Computed values

## ordered Sc0.875In0.125N (space group P2/m, No. 10), P = 6 GPa
DFT (PBE) results
distance from scandium to the furthest atom in its first coordination sphere: 2.264 Å
dilatation ΔV/V: -2.868 %

## Bi1 Cr2 O6 Tl1 (space group Pmm2, No. 25)
DFT (PBEsol) results
density of states within about 0.2 eV of the Fermi energy: 0.454 states/eV per atom
spin polarisation in the vicinity of the Fermi level: 99.99 %
maximum site-projected spin moment: 1.933 μ_B

## beta-SbO2 (space group C2/c, No. 15)
DFT (PBEsol) results
a: 12.04 Å
lattice constant b: 4.855 Å
lattice parameter c: 5.392 Å
density: 6.699 g/cm3
mean nearest-neighbour (NN) spacing: 2.000 Å
β (conventional cell): 104.7 deg
measured: a = 12.057, b = 4.835, c = 5.384 Å (single crystal, single-crystal X-ray diffraction, on the paper's own axes); SbO2 (cervantite, Pna21): density 6.5 g/cm³ (typical value for natural mineral)

## Pb2ZrSnO6 (space group Pmm2)
DFT (PBE) results
hole effective mass (harmonic mean over directions): 0.648 m_e